Formula	Symmetry	Case	Functional	Remark	Result	measured
TaIr2	Fd-3m	-	mBEEF	-	formation energy -0.3 eV per atom	-
Al2Co5Mo	R-3m, #166	-	MACE-MPA-0 (machine-learned potential)	without LO-TO splitting	highest zone-center phonon frequency 304 cm⁻¹	-
F6NaRbRh	P312, #149	-	DFT-HSE06	-	volume 19 Å³ per atom	-
C14H12N2S4	P-1, #2	at 2 GPa	r2SCAN+D3(BJ)	without LO-TO splitting	highest zone-center phonon frequency 3244 cm⁻¹	-
CoMoNbRu	F-43m, #216	under uniaxial strain of -2.4% in the [111] direction	DFT-PBEsol	-	computed band gap 0.0 eV	-
CdInNaS4Zn	P1, #1	-	DFT-HSE06	-	volume 24 Å³ per atom	-
Ag2Mg4Pd	R-3m, #166	-	DFT-r2SCAN	-	bulk modulus 64 GPa	-
Bi2PbSn	Fm-3m, #225	-	MACE-MPA-0 (machine-learned potential)	-	elastic constant C11 40.89 GPa; elastic constant C12 54.23 GPa; elastic constant C44 20.73 GPa	-
Ag2CoNi2Rh	Cm, #8	-	DFT-HSE06	-	density of states within about 0.2 eV of the Fermi level 0.389 states/eV per atom; spin polarisation near the Fermi level -35.67 %; largest spin moment on one atom 2.295 μB	-
Ag5Sn2	P-1	-0.8% biaxial strain in the (010) plane	DFT-r2SCAN	-	lattice constant a 5.088 Å; lattice constant b 5.190 Å; lattice constant c 5.391 Å; density 9.536 g/cm³; mean distance to the nearest neighbour 2.892 Å; shortest distance from Ag to its first shell of neighbours 2.846 Å	-
RbAlS2	Immm	-	DFT-PBEsol	-	mean electron effective mass 0.32 electron masses	-
AlGaInSb3	Cm, #8	under uniaxial strain of +3% in the [001] direction	GW (G0W0 from r2SCAN)	-	computed band gap 1.0 eV	-
LuGaO3	Pm-3m	-	BEEF-vdW	-	bulk modulus 184 GPa	-
Ag2IrMo2Pt3	Pmm2, #25	-	DFT-HSE06	-	volume 15 Å³ per atom	-
CuBS2	I-42d	-	r2SCAN+D3(BJ)	-	computed band gap 1.9 eV	optical gap = 3.61 eV (at an unstated temperature, by diffuse reflectance, on a powder)
BiCu4In3	C2/c, #15	-	r2SCAN+SOC	-	density of states within about 0.4 eV of the Fermi level 0.344 states/eV per atom	-
In4Pb	P-3m1, #164	-	MACE-MPA-0 (machine-learned potential)	-	elastic constant C44 3.67 GPa; Poisson's ratio (Hill average) 0.431; longitudinal speed of sound in a polycrystal 2.213 km/s; transverse speed of sound in a polycrystal 0.772 km/s; elastic Debye temperature 85.61 K	-
AlGaInTe3	Cm, #8	-	DFT (LDA)	-	computed smallest direct gap 1.155 eV	-
Cu3Mg4Ru	P4/mmm, #123	-	r2SCAN-L	-	computed band gap 0.0 eV	-
Ti3VSiC2	Cmcm	on the lattice of HfTi3SiC2	vdW-DF3-opt2	-	density of states within about 0.4 eV of the Fermi level 0.538 states/eV per atom	-
Hf6RhRu	I4/mmm, #139	-	DFT-HSE06	without LO-TO splitting	highest zone-center phonon frequency 161 cm⁻¹	-
C10H24P2O4	C2/m, #12	under uniaxial strain of -1% in the [001] direction	HSE06+D3(BJ)	-	computed band gap 4.9 eV	-
Al2Ir3Nb	P4/mmm, #123	-	PET-MAD-S 1.6 (machine-learned potential)	-	lowest optical phonon at the zone centre (negative if imaginary) 82.36 cm⁻¹	-
Cu2O4Ti	Fd-3m, #227	-	DFT-r2SCAN	-	density 5.400 g/cm³; mean distance to the nearest neighbour 1.913 Å; lattice constant a 8.377 Å; mean distance from the Cu site to its 6 nearest neighbours 2.074 Å	-